B6 Co3 Ni20 [Fm$\bar{3}$m]; DFT (r2SCAN); bulk modulus: 240 GPa
Ti2 V1 Zn1 [P4$_{2}$/mmc]; DFT (r2SCAN); bulk modulus: 118 GPa
FeRu [Pm-3m]; DFT (r2SCAN); bulk modulus: 230 GPa
SrCd2O3 [C2/m]; DFT (r2SCAN); bulk modulus: 124 GPa
Hg1 Pd1 Sn1 [F$\bar{4}$3m]; DFT (r2SCAN); bulk modulus: 75 GPa
Co9 Lu5 Mn1 Si2 Zr1 [P3m1]; DFT (r2SCAN); bulk modulus: 133 GPa
Cu5 Nb1 O25 Ta4 Ti5 [P2$_{1}$]; DFT (r2SCAN); bulk modulus: 76 GPa
Pd1 Te2 [Pa$\bar{3}$]; DFT (r2SCAN); bulk modulus: 77 GPa [measured: Pd1 Te2 (trigonal CdI2 type, P-3m1): bulk modulus 102 GPa (high-pressure X-ray diffraction)]
C2 Nb1 Ti1 [R$\bar{3}$m]; DFT (r2SCAN); bulk modulus: 287 GPa
FeSi2O6 [C2/c]; r²SCAN+U; bulk modulus: 41 GPa
Hg2 Ni1 Ru1 Y2 Zn6 [R3m]; DFT (r2SCAN); bulk modulus: 106 GPa
O3 W1 Zn1 [Fddd]; r²SCAN+U; bulk modulus: 162 GPa